Ba3Ir2Si4 (space group C2/m), 193Ir Mössbauer spectrum
functional: DFT (r2SCAN)
Ir quadrupole splitting: -5.18 mm/s
electric field gradient Vzz at Ir: -30.9 ×10²¹ V/m²
quadrupole asymmetry parameter for iridium: 0.73

FeB (space group I41/amd)
functional: r²SCAN + spin-orbit coupling
anisotropy constant K: 0.29 MJ/m³
magnetocrystalline anisotropy (MCA): 0.030 meV per magnetic atom
μ₀H_K: 0.48 T
dimensionless magnetic hardness (κ): 0.40
theoretical (BH)_max: 403 kJ/m³
measured: FeB (Pnma): magnetic anisotropy constant 0.4 MJ/m³ (an effective constant for the orthorhombic crystal, at room temperature)

CoNi5Pt6 (space group Cmmm)
functional: DFT (r2SCAN)
average net Bader charge per Co atom: 0.67 e
average net Bader charge per Ni atom: 0.42 e
average net Bader charge per Pt atom: -0.46 e

Cd4OS3 (space group Pmn21)
functional: DFT (r2SCAN)
polaron mass for holes: 1.4 m_0

BaSrO2 (space group R-3m), hydrogen interstitial (H_{i}), in the growth environment that most promotes this defect
functional: r²SCAN with HSE06 band edges
formation energy (EF = Eg/2): 0.40 eV

WFePt2 (space group Pmmm)
functional: DFT (r2SCAN)
electric field gradient Vzz at W: -5.94 ×10²¹ V/m²
quadrupole asymmetry parameter for tungsten: 0.09
electric field gradient Vzz at Pt: -1.72 ×10²¹ V/m²
quadrupole asymmetry parameter for platinum: 0.78

AgAlO2 (space group Pna21), Ti on Al's site, in equilibrium with the phases into which the crystal would decompose
functional: r²SCAN with HSE06 band edges
remark: further charges may be stable
formation energy (EF = Eg/2): 0.24 eV

Ta2NiIr (space group I4/mmm), 193Ir Mössbauer spectrum
functional: DFT (r2SCAN)
Ir quadrupole splitting: -2.25 mm/s
electric field gradient Vzz at Ir: -14.6 ×10²¹ V/m²
quadrupole asymmetry parameter for iridium: 0.00

Pnma NiSi(001) on I-43d Bi4Ge3O12(100)
functional: r²SCAN+rVV10 with HSE06 band edges
remark: this method failed a lab check: a barrier's change between two metals on one substrate
n-type barrier height: 1.48 eV

F-43m SiGe(110) on Pa-3 SrN2O6(110)
functional: r²SCAN+rVV10
dipole-induced potential shift at the interface: 0.70 eV

Sn2O(CN2) (space group Pccn), fluorine substitutional on oxygen (F_{O}), in equilibrium with the competing phases the host would decompose into
functional: r²SCAN with HSE06 band edges
formation energy (EF = Eg/2): 0.56 eV

Li2BiIrO6 (space group R3)
functional: DFT (r2SCAN)
electric field gradient Vzz at Ir: 2.74 ×10²¹ V/m²
quadrupole asymmetry parameter for iridium: 0.00

Li16Nb2ON8 (space group R-3)
functional: DFT (r2SCAN)
e⁻ polaron eff. mass: 1.9 m_0
polaron mass for holes: 14 m_0

ThOs4As12 (space group Im-3), T = 600 K
functional: DFT (r2SCAN)
upper cut-off frequency enclosing 50% of the integrated spectral thermal conductivity κ(ω): 71 cm^-1
upper cut-off frequency enclosing 90% of the integrated spectral thermal conductivity κ(ω): 160 cm^-1

VPd5Cu2 (space group I4/mmm)
functional: DFT (r2SCAN)
magnitude of CQ(Cu): 1.70 MHz
highest nuclear quadrupole resonance frequency of copper: 0.866 MHz

Hf3TiO8 (space group P-1), aluminum substitutional on hafnium (Al_{Hf}), Wyckoff position 2i (0.22, 0.29, 0.48), at the chemical potential limit that most favours the defect
functional: r²SCAN with HSE06 band edges
formation energy (EF = Eg/2): 1.14 eV

kyanite (Al2SiO5) (space group P-1), magnesium substitutional on aluminum (Mg_{Al}), 2i site at (0.45, 0.7, 0.7)
functional: DD-RSH-CAM
remark: further charges may be stable
(+/0) thermodynamic transition level above the valence band edge: 1.69 eV
(+/0) thermodynamic transition level below the conduction band edge: 8.30 eV

Pmmn RuB2(001) on I41md NbAs(001)
functional: r²SCAN+rVV10
remark: the work of separation and contact potential missed their lab checks
ideal work of separation (W_sep): 2.52 J/m^2
contact potential Vc: -0.74 eV

Rb2BaAcF8 (space group I-4m2)
functional: DFT (r2SCAN)
spin wave stiffness D: 325 meV Å²
exchange stiffness: 0.53 pJ/m

Be2Sn2AsP3 (space group C2), free carriers (electrons)
functional: HSE06 + spin-orbit coupling
peak relaxation-time-normalized power factor at room temperature: 8.5 ×10¹⁰ W/(m K² s)
peak relaxation-time-normalized power factor at 600 K: 33 ×10¹⁰ W/(m K² s)
peak relaxation-time-normalized power factor at 900 K: 71 ×10¹⁰ W/(m K² s)

chalcopyrite CuAlSe2 (space group I-42d), structure relaxed at the r²SCAN level
functional: G0W0 from r²SCAN
calculated smallest direct gap: 2.44 eV
measured: band gap 2.67 eV (chalcopyrite)

PtTeS/MoS2 vdW heterojunction
functional: r²SCAN+rVV10 with HSE06 band edges
remark: this method failed a lab check: barrier for holes
VBO (MoS2 relative to PtTeS): 0.202 eV

Ni4IrZn3 (space group Pmma)
functional: DFT (r2SCAN)
electric field gradient Vzz at Ir: 5.63 ×10²¹ V/m²
quadrupole asymmetry parameter for iridium: 0.28
magnitude of CQ(Ir): 111 MHz
highest nuclear quadrupole resonance frequency of iridium: 56.3 MHz

CsTeF6 (space group R-3m)
functional: DFT (r2SCAN)
average volume per atom: 20 Å^3/atom

Li4ScOsO6 (space group C2), recoil-free γ-ray resonance absorption by osmium-189
functional: DFT (r2SCAN)
Os quadrupole coupling constant: -1.25 mm/s
electric field gradient Vzz at Os: -1.76 ×10²¹ V/m²
quadrupole asymmetry parameter for osmium: 0.47

LiCuPu2S5 (space group Cmc21)
functional: DFT (r2SCAN)
average net Bader charge per Li atom: 0.89 e
average net Bader charge per Cu atom: 0.63 e
average net Bader charge per Pu atom: 1.89 e
average net Bader charge per S atom: -1.06 e

FePd5Pt2 (space group Pbam)
functional: r²SCAN + spin-orbit coupling
orbital magnetic moment of iron with spins along c: 0.071 Bohr magnetons
orbital magnetic moment of platinum with spins along c: 0.125 Bohr magnetons
orbital magnetic moment of iron with spins along the b axis: 0.089 Bohr magnetons
orbital magnetic moment of platinum with spins along the b axis: 0.121 Bohr magnetons

In2AsP (space group I-42d), antisite phosphorus on the indium sublattice (P_{In})
functional: hybrid DFT (HSE06)
(2+/+) thermodynamic transition level above the valence band edge: 0.74 eV
(2+/+) thermodynamic transition level below the conduction band edge: 0.17 eV
(+/0) thermodynamic transition level above the valence band edge: 0.84 eV
(+/0) thermodynamic transition level below the conduction band edge: 0.06 eV

ZnS (space group P63mc), free carriers (electrons)
functional: HSE06 + spin-orbit coupling
Seebeck coefficient (1e+18 cm⁻³ doping, 600 K): -378 μV K⁻¹
Seebeck coefficient (1e+19 cm⁻³ doping, 600 K): -190 μV K⁻¹
Seebeck coefficient (1e+20 cm⁻³ doping, 600 K): -59 μV K⁻¹

MnSbTe4 (space group C2/m)
functional: r²SCAN + spin-orbit coupling
anisotropy constant K: 1.25 MJ/m³

Y2Fe3Ir (space group P63/mmc)
functional: r²SCAN + spin-orbit coupling
anisotropy constant K: 0.34 MJ/m³
magnetocrystalline anisotropy (MCA): 0.072 meV per magnetic atom

LiTl2HgCl5 (space group Cmc21)
functional: r²SCAN+rVV10
quadrupole asymmetry parameter for lithium: 0.37
electric field gradient Vzz at Hg: -13.5 ×10²¹ V/m²
quadrupole asymmetry parameter for mercury: 0.70